First-principles data

Task: estimate the r2SCAN meta-GGA result for Ag2HgSnSeS3 (No. 8).
Answer: total magnetic moment per atom 0.00 μ_B/atom

Q: What does r2SCAN meta-GGA give for the Ca$_{3}$GaN(2 1 1) surface (Pm$\bar{3}$m, cubic)?
A: The surface energy per unit area is 0.77 J m-2.

Task: estimate the r2SCAN+rVV10 result for ZrSeS (P3m1, trigonal).
Answer: compression modulus 36 GPa

Q: What does r2SCAN+rVV10 give for Li$_{3}$TbTe$_{3}$ (R$\bar{3}$, rhombohedral)?
A: The elastic shear modulus is 19 GPa and the Young's modulus of elasticity is 47 GPa.

Q: What does HSE06 hybrid DFT give for Rb$_{2}$Ge$_{2}$S$_{5}$ (C2/c, monoclinic)?
A: The calculated E$_{g}$ (direct) is 3.58 eV.

Q: What does HSE06 hybrid DFT give for Hg$_{2}$SnSiP$_{4}$ (I$\bar{4}$, tetragonal)?
A: The calculated E$_{g}$ (direct) is 1.17 eV.

Q: What does r2SCAN+rVV10 give for MgIn2S4 (Fd-3m)?
A: The V/N is 22.3 Å^3/atom.
When it is measured, the volume is 21.80 Å³/atom (diffraction).

Task: estimate the r2SCAN+rVV10 result for Cs$_{2}$Na$_{2}$B$_{10}$O$_{17}$ (C2/c, monoclinic).
Answer: elastic shear modulus 27 GPa and Young's modulus of elasticity 67 GPa

Q: What does HSE06 hybrid DFT give for LiInSi$_{2}$O$_{6}$ pyroxene?
A: The calculated energy gap is 5.76 eV.

Task: estimate the r2SCAN+rVV10 result for the CuGa$_{2}$AsS$_{2}$(0 0 1) surface (I$\bar{4}$m2, tetragonal).
Answer: surface energy per unit area 0.57 J m-2

Task: estimate the PBEsol+DMFT at 600 K with U = 7.2 eV, J = 0.82 eV and a fixed double counting result for Ru$_{3}$Al$_{2}$Si$_{4}$ (Cmcm, orthorhombic) (u: 7.2, j: 0.82, double counting: fixed, bands: pbesol, kelvin: 600).
Answer: percentage of magnetic-ion-derived states at the poorer edge of the DMFT gap E$_{g}$, reported as 0 if E$_{g}$ is zero or set by a wide band 0.00 %

Task: estimate the r2SCAN+U+rVV10 result for Y2W2O7 (C2/m).
Answer: compression modulus 198 GPa

Q: What does r2SCAN+rVV10 give for Rh$_{4}$Si$_{3}$As (Pm, monoclinic)?
A: The ΔH$_{f}$ is -0.78 eV atom⁻¹.

Q: What does a learned potential, harmonic, on a structure that the potential relaxed and DFT didn't give for BaAgTeF (P4/nmm, tetragonal)?
A: The frequency of the softest zone-centre optic mode with a machine-learning interatomic potential (negative when imaginary) is 43 1/cm, the highest Γ-point phonon frequency without LO-TO splitting (machine-learning potential) is 253 1/cm, the phonon ω$_{min}$ over cell-doubling q (ML potential, < 0 if imaginary) is 26 1/cm, the most negative phonon frequency (MLIP, 0 if no imaginary modes) is 0 1/cm, the phonon ω$_{max}$ (MLIP) is 319 1/cm and the MLIP-predicted mean phonon wavenumber is 123 1/cm.

Q: What does r2SCAN meta-GGA give for LaPtSi (I41md)?
A: The V/N is 22.2 Å^3/atom.

Q: What does r2SCAN+rVV10 give for calcite-type indium(III) borate?
A: The total magnetic moment per atom is 0.00 μ_B/atom.